Calculated properties

Q: What does SevenNet-0 (machine-learned potential) give for the strontium aluminum oxide Sr<sub>2</sub>AlO<sub>4</sub> [No. 139]?
A: The heat of formation is -2.70 eV per atom.

Q: What does DFT-r2SCAN give for ordered Sc<sub>0.5</sub>Al<sub>0.5</sub>N [No. 160] (at p = 3 GPa)?
A: The softest optical mode frequency at q = 0 (negative if unstable) is 167.0 cm⁻¹, the Tr(κ<sub>L</sub>)/3 at 300 K is 85.95 W/m·K, the lattice thermal conductivity perpendicular to the c axis at 300 K is 101.2 W/m·K, the lattice thermal conductivity parallel to c (300 K) is 55.39 W/m·K and the directionally averaged lattice thermal conductivity at 300 K without isotope scattering is 86.02 W/m·K.

Task: estimate the DFT-r2SCAN result for PbCaF4 [I41/amd].
Answer: effective mass of electrons 0.92 m_0

Q: What does DFT-r2SCAN give for Ga<sub>2</sub>AlP<sub>2</sub>N [No. 119]?
A: The effective mass of electrons is 0.20 m_0.

Task: estimate the DFT-r2SCAN result for Ba4PtP [P2/m] (-0.5% biaxial strain in the (010) plane) (remark: without LO-TO splitting).
Answer: highest Γ-point phonon frequency 209 cm⁻¹

Task: estimate the DFT-HSE06 result for HfCuSi2 [P4/nmm] (+2.4% biaxial strain in the (001) plane) (remark: without LO-TO splitting).
Answer: highest Γ-point phonon frequency 338 cm⁻¹

Task: estimate the AM05 result for K2BiF6 [P-3m1].
Answer: heat of formation -2.42 eV per atom

Q: What does DFT-r2SCAN give for ordered Cs<sub>0.5</sub>K<sub>0.5</sub>NaTe [No. 164]?
A: The softest optical mode frequency at q = 0 (negative if unstable) is 42.99 cm⁻¹, the orientationally averaged electronic relative permittivity ε<sub>r</sub>,∞ is 3.904 and the zero-frequency electronic refractive index (directional average) is 1.976.

Task: estimate the DFT-r2SCAN result for intermetallic Ag<sub>4</sub>Al [No. 12] (fixed Ag<sub>4</sub>In cell).
Answer: near-Fermi-level density of states (DOS, window half-width ≈ 0.2 eV) 0.286 states/eV per atom, direction-averaged ω<sub>p</sub> 8.046 eV and product of resistivity and electron mean free path, averaged over directions 9.914 10⁻¹⁶ Ω m²

Q: What does DFT-PBEsol give for intermetallic La<sub>3</sub>RuZn<sub>2</sub> [No. 123]?
A: The softest optical mode frequency at q = 0 (negative if unstable) is 42.84 cm⁻¹.

Task: estimate the mBEEF result for intermetallic HfNiBi [No. 216] ((110)-plane biaxial strain: +3%).
Answer: calculated E<sub>gap</sub> 0.00 eV

Task: estimate the DFT (LDA) result for K2CdSiSe4 [I-42m].
Answer: calculated E<sub>gap</sub> 2.10 eV

Q: What does DFT-HSE06 give for chalcopyrite MgSnAs<sub>2</sub>?
A: The calculated density is 4.393 g/cm^3, the mean nearest-neighbour (NN) spacing is 2.617 angstrom, the a-axis length is 6.096 angstrom, the c-axis lattice parameter is 11.91 angstrom and the average distance from Mg to its 4 nearest neighbors is 2.625 angstrom.

Task: estimate the DFT-r2SCAN result for the calcium iridium rhodium oxide CaIrRhO<sub>6</sub> [No. 149] (fixed BaIrRhO<sub>6</sub> cell).
Answer: near-Fermi-level density of states (DOS, window half-width ≈ 0.2 eV) 0.598 states/eV per atom, spin polarisation in the vicinity of the Fermi level 65.69 % and maximum atom-resolved spin moment 0.891 μ_B

Task: estimate the DFT-r2SCAN result for Mg2CdZn2S5 [I-4m2] (-1.5% biaxial strain in the (001) plane).
Answer: total (electronic + ionic) dielectric constant 7.7

Task: estimate the DFT-HSE06 result for Sb<sub>2</sub>B<sub>3</sub>P<sub>4</sub>As [No. 160].
Answer: near-Fermi-level density of states (DOS, window half-width ≈ 0.2 eV) 0.207 states/eV per atom

Task: estimate the DFT-r2SCAN result for ordered Si<sub>0.75</sub>Ge<sub>0.25</sub>O<sub>2</sub> [No. 47].
Answer: atomic volume 8.2 Å³/atom

Task: estimate the SCAN result for the cobalt zinc germanide Co<sub>2</sub>Zn<sub>2</sub>Ge [No. 164].
Answer: near-Fermi-level density of states (DOS, window half-width ≈ 0.2 eV) 0.558 states/eV per atom

Q: What does DFT-PBEsol give for ordered AlP<sub>0.5</sub>Sb<sub>0.5</sub> [No. 12]?
A: The softest optical mode frequency at q = 0 (negative if unstable) is 109.3 cm⁻¹.

Task: estimate the DFT (LDA) result for PbBr2 [P3m1].
Answer: atomic volume 31.5 Å³/atom
Measurements on PbBr2 (Pnma) find a volume of 30.34 Å³/atom (diffraction).

Q: What does r2SCAN+rVV10 give for ordered SrSe<sub>0.25</sub>Te<sub>0.5</sub>S<sub>0.25</sub> [No. 65]?
A: The effective mass of electrons is 0.35 m_0.

Task: estimate the PBEsol on HSE06 bands + spin-orbit coupling result for KAlSbH [No. 160].
Answer: electron mobility averaged over all directions at 300 K 51.50 cm²/(V s), electron mobility in the ab plane at 300 K 70.33 cm²/(V s), μ<sub>e</sub> along c at 300 K 13.85 cm²/(V s), isotropically averaged hole mobility (T = 300 K) 85.86 cm²/(V s), hole drift mobility μ<sub>p</sub> (⊥ c, T = 300 K) 128.8 cm²/(V s) and hole mobility parallel to c at T = 300 K 0.016 cm²/(V s)

Q: What does DFT-r2SCAN give for NbPd4 [I4/m]?
A: The atomic volume is 15.2 Å³/atom.

Q: What does DFT-PBEsol give for the barium gallium niobium oxide Ba<sub>2</sub>GaNbO<sub>6</sub> [No. 225]?
A: The calculated E<sub>g</sub>^dir is 3.402 eV.